Computed values

Formula, Space group, Case, Theory, Work function Φ [eV], expt.
Ti₆CN(2-1-12) slab, "P-31c, trigonal", -, PBEsol, 3.93, -
Ni₅Ge₃(111) slab, "C2/c, monoclinic", without spin polarization, r²SCAN, 4.79, -
In2Bi, P63/mmc, (11-20) surface, PBEsol, 3.98, -
RhCa₂Si₂(20-1) slab, "C2/m, monoclinic", -, r²SCAN, 2.32, -
Eu, Cmme, (111) surface, r2SCAN+rVV10, 3.04, "Eu (bcc, Im-3m): work function = 2.5 eV (photoemission)"
Bi₂InSr(101) slab, "P4/mmm, tetragonal", -, r2SCAN+rVV10, 3.91, -
L12-ordered Au₃Ag(211) slab, -, -, r²SCAN, 4.86, -
La6Co2Ag, Immm, "(100) surface, no spin", r²SCAN, 2.69, -
CdRh₂Si(103) slab, "P4/mmm, tetragonal", -, r²SCAN, 4.52, -
InCu(211) slab, "Pnma, orthorhombic", -, RPBE, 4.01, -
Dy₄Se₃(0001) slab, "R-3m, rhombohedral", -, r2SCAN+rVV10, 3.79, -
cubic perovskite barium plumbate(110) slab, -, -, r2SCAN+rVV10, 6.18, -